Crystal & Symmetry & Case & Method & Remark & Result & expt. \\
\hline
TaTiB$_4$ & P6/mmm, No. 191 & neutral vacancy on the B sublattice, 24 atoms per supercell & r2SCAN & - & density of states within about 0.4 eV of the Fermi level 0.158 states/eV per atom & - \\
orthorhombic platinum silicide (001) surface & - & 12.0 Å thick film & PBE & - & work function 4.70 eV & PtSi (Pnma): work function 5.4 eV (300 K) \\
MgAl$_5$ & C2/m, No. 12 & - & PBEsol & - & density of states within about 0.2 eV of the Fermi level 0.370 states/eV per atom & - \\
GST (010) surface & Cm, No. 8 & 9.2 Å thick film & LDA & - & work function 4.99 eV & Ge2Sb2Te5 (metastable rock salt, Fm-3m): work function 5.1 eV (film, (111) face, laser photoemission) \\
Y$_2$Al$_3$GaN$_6$ & P1, No. 1 & - & PBE & - & theoretical band gap 2.33 eV & - \\
WGeSi & Cmcm, No. 63 & - & r2SCAN+rVV10 & doubtful: it includes the strain energy of another functional's geometry & formation energy -0.08 eV per atom & - \\
ThCr2Si2-type BaRh$_2$As$_2$ (101) surface & - & 11.5 Å thick film & r2SCAN & - & mean distance to the nearest neighbour 2.580 Å; distance between the film's outermost nuclei 10.58 Å; shortest distance between two atoms 2.349 Å & - \\
TaW & P2/m & (010) surface, 6.8 Å film & r2SCAN & - & density of states within about 0.2 eV of the Fermi level 0.918 states/eV per atom & - \\
ordered Sn$_{0.5}$Si$_{0.5}$C & P3m1, No. 156 & substitutional Bi on the Sn site (site 1 of 3), 1 out of 9 & mBJ & doubtful & net spin moment of the cell 0.125 μB; largest spin moment on one atom 0.029 μB & - \\
HfTiN & Cmmm & (010) surface, 7.5 Å film & PBEsol & doubtful: it includes the strain energy of another functional's geometry & surface energy 2.97 J/m² & - \\
cotunnite-type CaH2 & Pnma & (010) surface, 8.8 Å film & PBEsol & - & electron affinity 1.25 eV & - \\
MoSeTe & P$\bar{6}$m2, No. 187 & - & rev-vdW-DF2 & - & formation energy -0.44 eV per atom & - \\
Na4MgInPb2 & P-6m2 & - & PET-OMAD-S (machine-learned potential) & doubtful: the cell and its end members may not have kept one structure & energy of mixing from Na2MgPb and Na2InPb in the P63/mmc structure 0.717 meV/atom & - \\
3R-MoS2 & R3m & sheet, 1 layer & LDA & - & ionization energy 6.17 eV & MoS2 (2H monolayer, P63/mmc): ionisation energy 6.02 eV (monolayer, UPS) \\
ScGa$_2$Al$_3$N$_6$ & C2/m, No. 12 & - & PBE & doubtful: it includes the strain energy of another functional's geometry & energy of mixing from ScAlN2 and GaAlN2 in the R-3m structure 1.675 meV/atom & - \\
RhAsI & P3m1, No. 156 & sheet, 3L & PBEsol & doubtful & work function 4.62 eV & - \\
Y2Sc2InN5 & I4/mmm & C substituting for N (next to 5 Sc and 1 Y), 20% C & PBE & doubtful & net spin moment of the cell 0.437 μB; largest spin moment on one atom 0.145 μB & - \\
B2 CoAl & Pm-3m & (110) surface, 8.1 Å film & PBE & - & density of states within about 0.2 eV of the Fermi level 0.719 states/eV per atom & - \\
Li$_3$Au & Fm$\bar{3}$m, No. 225 & neutral vacancy on the Li sublattice (next to 8 Li), 32 atoms per supercell & PBE+D3 & - & density of states within about 0.4 eV of the Fermi level 0.322 states/eV per atom & - \\
Sr$_2$Pd$_2$In & C2/c, No. 15 & substitutional Pb on the In site, x_Pb = 12.5% & r2SCAN & - & lattice constant a 10.49 Å; lattice constant b 6.046 Å; lattice constant c 8.369 Å; mean distance from the doped site to its 4 nearest neighbours 2.842 Å; change in volume per atom 0.324 % & - \\
3R-tungsten disulfide & R3m, No. 160 & sheet, layer number N = 1 & r2SCAN+rVV10 & - & electron affinity 3.83 eV & - \\
TaNbAsP (100) surface & Imm2, No. 44 & 10.0 Å thick film & PBE & - & density of states within about 0.2 eV of the Fermi level 0.527 states/eV per atom & - \\
bismuth oxysulfide (101) surface & I4/mmm, No. 139 & 3.6 Å thick film & PBE+D3(BJ) & - & ionization energy 5.13 eV & - \\
β-silicon nitride & - & substitutional C on the N site (site 1 of 2), 1 out of 16 & PBEsol & - & lattice constant a 7.663 Å; lattice constant c 2.937 Å; mean distance from the doped site to its 3 nearest neighbours 1.807 Å; change in volume per atom 1.281 % & - \\
tin disulfide & - & neutral Sn-on-S antisite in a sheet, 36-atom supercell, Sn-rich conditions & PBE & - & formation energy 0.78 eV & - \\
Ge$_2$Si (100) surface & I$\bar{4}$m2, No. 119 & 6.0 Å thick hydrogen-passivated film & PBE & - & surface energy relative to the bulk and H2 molecules 0.267 J/m² & - \\
NaCl-type tin selenide & - & substitutional In on the Sn site, 1 out of 16 & PBE & doubtful & net spin moment of the cell 0.402 μB; largest spin moment on one atom 0.076 μB & - \\
bcc iron & Im$\bar{3}$m, No. 229 & - & PBE & - & density of states within about 0.2 eV of the Fermi level 0.969 states/eV per atom; mean Fermi velocity 3.976 10⁵ m/s; spin polarisation near the Fermi level 46.42 %; largest spin moment on one atom 2.166 μB & ordered moment 2.2 μB (for Fe, by neutron scattering) \\
Mg$_6$SeTe$_5$ (10$\bar{1}$0) surface & P$\bar{3}$m1, No. 164 & 10.7 Å thick film & revPBE & - & electron affinity 4.45 eV & - \\
GaAlO$_3$ & R32, No. 155 & - & SCAN & - & theoretical band gap 4.81 eV & GaAlO3 (alloy, R-3c): band gap 6.45 eV (film, XPS energy-loss onset) \\
AgLiS & F$\bar{4}$3m, No. 216 & - & SCAN & - & theoretical band gap 0.87 eV & - \\
NiPd$_2$Co & P$\bar{6}$m2, No. 187 & - & PBEsol & - & density of states within about 0.4 eV of the Fermi level 1.361 states/eV per atom; spin polarisation near the Fermi level -70.51 %; largest spin moment on one atom 1.998 μB & - \\